DFT results

GeSi9 (I-4m2)
functional: GFN1-xTB (tight binding)
volume: 22 Å³/atom

TiZrGe2 (Cmmm), at 5 GPa
functional: PET-OMAD-S (machine-learned potential)
volume: 16 Å³/atom

NaZn2Ge2 (I4/mmm)
functional: DFT (PBEsol)
volume: 19 Å³/atom

Cu2Pt3 (P-3m1)
functional: DFT (PBEsol)
volume: 15 Å³/atom

TaRuN2 (P3m1)
functional: DFT (PBE)
volume: 13 Å³/atom

CaAl2ZrO6 (Imm2)
functional: SevenNet-0 (machine-learned potential)
volume: 10 Å³/atom

K3NaCrCl6 (R-3m), at 4 GPa
functional: DFT (LDA)
volume: 23 Å³/atom

Sn4Ge2Se3Te3 (P2/m), at 8 gigapascals
functional: DFT (PBEsol)
volume: 24 Å³/atom

octalithium stannate (Li8SnO6) (R-3), -1% biaxial strain parallel to (10-10)
functional: PET-OMat-S (machine-learned potential)
volume: 9 Å³/atom
experiment: unstrained Li8SnO6 (R-3): volume 8.77 Å³/atom (diffraction)

CsMnCoF5 (Imma)
functional: PBE+U
volume: 18 Å³/atom

Y2Pt2AsSb (R3m)
functional: rev-vdW-DF2
volume: 23 Å³/atom

β-trisilicon tetranitride, +1.5% axial strain in the [11-20] direction
functional: GFN1-xTB (tight binding)
volume: 11 Å³/atom
experiment: unstrained Si3N4 (P63/m): volume 10.39 Å³/atom (150 K, diffraction)

cubic Laves phase LuFe2, ferromagnetic configuration
functional: DFT (PBEsol)
volume: 14 Å³/atom

WZrGe2Si2 (Amm2)
functional: DFT (PBE)
volume: 16 Å³/atom

WC-type niobium(III) nitride, -1% biaxial strain parallel to (0001)
functional: PET-MAD-S 1.6 (machine-learned potential)
volume: 11 Å³/atom
experiment: unstrained NbN (P-6m2): volume 10.44 Å³/atom (diffraction)

fluorite-type PtAl2 (Fm-3m), -1% biaxial strain in the (001) plane
functional: MEAM (force field)
volume: 19 Å³/atom
experiment: unstrained PtAl2 (Fm-3m): volume 17.20 Å³/atom (diffraction)